First-principles data

When Mo2C (Pbcn) is measured, the formation enthalpy is -52.3 kJ/mol (orthorhombic, 298 K).
Q: What does r²SCAN+rVV10//rev-vdW-DF2 give for orthorhombic dimolybdenum carbide (remark: not checked against measurements)?
A: The formation energy per atom is -0.15 eV atom⁻¹.

When HfO2 (P21/c) is measured, the formation enthalpy is -1144.7 kJ/mol (monoclinic, 298 K).
Q: What does rev-vdW-DF2 give for monoclinic hafnia (remark: not checked against measurements)?
A: The formation energy per atom is -3.66 eV atom⁻¹.

Experimentally, Hf5Si3 (P63/mcm) has a formation enthalpy of -133.5 kcal/mol (298 K).
Q: What does r²SCAN+rVV10//rev-vdW-DF2 give for hexagonal hafnium silicide Hf5Si3 (P63/mcm, no. 193)?
A: The formation energy per atom is -0.81 eV atom⁻¹.

Task: estimate the optB88-vdW//rev-vdW-DF2 result for cubic titanium tetrabromide (Pa-3, no. 205) (remark: not checked against measurements).
Answer: formation energy per atom (from solid Ti and Br₂ gas) -1.53 eV atom⁻¹

Task: estimate the optB86b-vdW on r²SCAN geometries result for hexagonal vanadium aluminum carbide (P63/mmc, no. 194).
Answer: formation energy per atom (against diamond) -0.57 eV atom⁻¹

As measured, NbC (Fm-3m) has a formation enthalpy of -33.2 kcal/mol (298 K).
Q: What does r²SCAN+rVV10//rev-vdW-DF2 give for rock-salt NbC (Fm-3m) (remark: not checked against measurements)?
A: The formation energy per atom is -0.67 eV atom⁻¹.

In the lab, HfSi (Pnma) shows a formation enthalpy of -142.26 kJ/mol.
Q: What does RPBE//rev-vdW-DF2 give for FeB-type HfSi (Pnma)?
A: The formation energy per atom is -0.78 eV atom⁻¹.

In the lab, MoN (phase not stated) shows a formation enthalpy of -17 kcal/mol.
Q: What does PBEsol on r²SCAN geometries give for orthorhombic molybdenum mononitride (Pnma, no. 62)?
A: The formation energy per atom is -0.61 eV atom⁻¹.

Q: What does r²SCAN+rVV10//rev-vdW-DF2 give for sigma-Nb2Al?
A: The formation energy per atom is -0.35 eV atom⁻¹.

As measured, NiH0.5 (alloy) has a formation enthalpy of -2.2 kJ/mol (298 K, calorimetry).
Q: What does r²SCAN+rVV10//rev-vdW-DF2 give for trigonal nickel hydride Ni2H (P-3m1, no. 164) (remark: not checked against measurements)?
A: The formation energy per atom is 0.03 eV atom⁻¹.

Experimentally, Ta2N (P-31m) has a formation enthalpy of -270.7 kJ/mol (298.15 K, combustion bomb calorimetry).
Task: estimate the RPBE//rev-vdW-DF2 result for Ta2N (P-31m) (remark: not checked against measurements).
Answer: formation energy per atom -0.79 eV atom⁻¹

In experiments on MoC (P-6m2), the formation enthalpy is -8.4 kJ/mol, or -0.0435 eV/atom (simple hexagonal, 298 K).
Q: What does RPBE on rescaled r²SCAN geometries give for hexagonal molybdenum monocarbide (P-6m2, no. 187)?
A: The formation energy per atom is -0.18 eV atom⁻¹.

Experiment gives VSi2 (P6222) a formation enthalpy of -112.4 kJ/mol (powder, high-temperature calorimetry).
Q: What does r²SCAN+rVV10//rev-vdW-DF2 give for C40 VSi2 (P6222)?
A: The formation energy per atom is -0.49 eV atom⁻¹.

Experiment gives MoB (I41/amd) a formation enthalpy of -104 kJ/mol (at 298 K).
Task: estimate the optB88-vdW//rev-vdW-DF2 result for α-molybdenum monoboride (remark: not checked against measurements).
Answer: formation energy per atom -0.45 eV atom⁻¹

Task: estimate the RPBE//rev-vdW-DF2 result for orthorhombic intermetallic Mo5Al22 (Fdd2, no. 43).
Answer: formation energy per atom -0.25 eV atom⁻¹

Measurements on TaF5 (C2/m) find a formation enthalpy of -1902 kJ/mol, or -3.285 eV/atom (298 K).
Task: estimate the RPBE//rev-vdW-DF2 result for monoclinic tantalum pentafluoride (C2/m, no. 12) (remark: not checked against measurements; has imaginary modes).
Answer: formation energy per atom -3.14 eV atom⁻¹

In the lab, WSi2 (I4/mmm) shows a formation enthalpy of -92 kJ/mol (MoSi2-type, C11b, 298 K).
Task: estimate the RPBE on r²SCAN geometries result for WSi2 (I4/mmm).
Answer: formation energy per atom -0.30 eV atom⁻¹

Task: estimate the r²SCAN+rVV10//rev-vdW-DF2 result for TiP2 (Pnma) (remark: not checked against measurements).
Answer: formation energy per atom (from solid Ti and black phosphorus) -0.93 eV atom⁻¹

Task: estimate the r²SCAN+rVV10//rev-vdW-DF2 result for anti-CdI2-type dititanium oxide (remark: not checked against measurements).
Answer: formation energy per atom -2.04 eV atom⁻¹

In the lab, RhAl (Pm-3m) shows a formation enthalpy of -212.7 kJ/mol (powder, direct synthesis calorimetry).
Q: What does rev-vdW-DF2 give for B2 RhAl (Pm-3m)?
A: The formation energy per atom is -1.07 eV atom⁻¹.

Q: What does r²SCAN+rVV10//rev-vdW-DF2 give for cubic nickel diphosphide (Pa-3, no. 205) (remark: not checked against measurements)?
A: The formation energy per atom (from solid Ni and black phosphorus) is -0.45 eV atom⁻¹.

Q: What does r²SCAN+rVV10//rev-vdW-DF2 give for monoclinic Nb12O29 (remark: not checked against measurements; has imaginary modes; open d shells are described poorly without a U)?
A: The formation energy per atom is -2.90 eV atom⁻¹.

Experiment gives AlH3 (R-3c) a formation enthalpy of -11.4 kJ/mol (powder, calorimetry).
Q: What does r²SCAN+rVV10//rev-vdW-DF2 give for rhombohedral alane (R-3c, no. 167) (remark: not checked against measurements)?
A: The formation energy per atom is -0.08 eV atom⁻¹.

As measured, WB (I41/amd) has a formation enthalpy of -66.1 kJ/mol (tetragonal, 298 K).
Q: What does rev-vdW-DF2 give for alpha-tungsten monoboride (remark: not checked against measurements)?
A: The formation energy per atom is -0.36 eV atom⁻¹.

Task: estimate the rev-vdW-DF2 result for beta-palladium hydride (remark: not checked against measurements; counts from a falsely ferromagnetic state of an element; has imaginary modes).
Answer: formation energy per atom -0.05 eV atom⁻¹

Experiment gives V3Si (Pm-3n) a formation enthalpy of -36.9 kcal/mol (298 K).
Q: What does optB88-vdW//rev-vdW-DF2 give for A15 V3Si (Pm-3n)?
A: The formation energy per atom is -0.40 eV atom⁻¹.

Q: What does optB88-vdW//rev-vdW-DF2 give for NbI3 (P63/mcm) (remark: not checked against measurements; has imaginary modes; open d shells are described poorly without a U)?
A: The formation energy per atom (from solid Nb and I₂ gas) is -0.81 eV atom⁻¹.

Experimentally, MoSi2 (I4/mmm) has a formation enthalpy of -31.48 kcal/mol (298 K).
Q: What does RPBE on r²SCAN geometries give for MoSi2 (I4/mmm)?
A: The formation energy per atom is -0.46 eV atom⁻¹.

Q: What does r²SCAN+rVV10//rev-vdW-DF2 give for Zr3P (P42/n) (remark: not checked against measurements)?
A: The formation energy per atom (from solid Zr and black phosphorus) is -0.97 eV atom⁻¹.

Q: What does rev-vdW-DF2 give for monoclinic intermetallic Rh4Al13 (C2/m, no. 12)?
A: The formation energy per atom is -0.60 eV atom⁻¹.

Experimentally, CuAl2 (I4/mcm) has a formation enthalpy of -9.75 kcal/mol, or -0.141 eV/atom (298 K).
Task: estimate the RPA@PBEsol//rev-vdW-DF2 result for khatyrkite (copper dialuminide) (remark: not checked against measurements).
Answer: formation energy per atom -0.14 eV atom⁻¹

When NiAl (Pm-3m) is measured, the formation enthalpy is -133 kJ/mol (give or take 0.018, at room temperature, by solution calorimetry).
Task: estimate the optB86b-vdW on r²SCAN geometries result for cubic nickel monoaluminide (Pm-3m, no. 221).
Answer: formation energy per atom -0.66 eV atom⁻¹